## B2 AgLu
DFT (PBE) results
volumetric mass density: 10.39 g cm⁻³
average distance from each atom to its closest neighbor: 3.085 Å
a-axis length: 3.562 Å
Ag-site bond length averaged over the 8 nearest neighbours: 3.085 Å
lab value: a = 3.54 Å (CsCl type, 298 K)

## cubic Pd (space group Fm3̄m), at 2.5 GPa
GFN1-xTB (tight binding) results
mean atomic volume: 16 Å³ per atom
lab value: Pd (Fm-3m) at ambient pressure: volume = 14.71 Å³/atom (diffraction)

## hexagonal Cr₂SbTe (space group P6̄m2), -1.2% biaxial strain in the (0001) plane
r2SCAN meta-GGA results
DOS within ~0.2 eV of EF: 0.295 states/eV per atom
Fermi velocity averaged over the Fermi surface: 4.427 10⁵ m/s
electron spin polarization in an energy window around EF: 93.19 %
maximum site-projected spin moment: 3.654 μ_B
elastic strain energy: 2.446 meV per atom
mean biaxial stress (tension positive): -1.465 GPa

## cubic HfNi₄Sn (space group F4̄3m)
WC results
DOS within ~0.2 eV of EF: 0.833 states/eV per atom

## KNaTiO3 (space group C2/c), +3% uniaxial strain along [010]
DFT (PBE) results
calculated minimum direct energy gap: 3.736 eV

## M'-type O₄TaY, +2.4% biaxial strain in the (010) plane
HSE06@PBE results
calculated VBM–CBM gap: 5.9 eV
lab value: O4TaY (P2/c): optical gap = 5.1 eV (at an unstated temperature, from absorption and luminescence, on a powder)

## monoclinic Se₇Ta₂TeW₂ (space group Pm)
r2SCAN+D3(BJ) results
volumetric mass density: 8.899 g cm⁻³
average distance from each atom to its closest neighbor: 2.562 Å
a-axis length: 5.906 Å
lattice constant b: 3.408 Å
cell length c: 13.07 Å
cell angle beta (conventional cell): 90.08 degrees

## monoclinic NiP₂ (space group C2/c)
r2SCAN meta-GGA results
frequency of the lowest Γ-point optical mode (negative values denote imaginary frequencies): 121.1 cm^-1

## tetragonal ordered Ge₀.₂₅Si₀.₇₅O₂ (space group P4̄), +0.5% biaxial strain in the (001) plane
r2SCAN meta-GGA results
a-axis length: 4.965 Å
cell length c: 7.405 Å
volumetric mass density: 2.591 g cm⁻³
average distance from each atom to its closest neighbor: 1.627 Å
shortest center-to-vertex distance in the O coordination polyhedron: 1.617 Å
maximum first-shell O–neighbour separation r_max: 1.731 Å

## Al3P2Sb (space group P3m1)
r2SCAN meta-GGA results
isotropic shear modulus μ (Hill approximation): 43.41 GPa
aggregate Young's modulus Y (VRH): 109.2 GPa
stiffness matrix element C11: 139.9 GPa
stiffness matrix element C12: 44.75 GPa
stiffness matrix element C13: 38.23 GPa

## tetragonal O₅SnW (space group I4mm)
SCAN results
electron band mass: 1.37 m_0

## rhombohedral Hf₄N₅Nb (space group R3̄m)
PET-OMAD-S (machine-learned potential) results
mean atomic volume: 11 Å³ per atom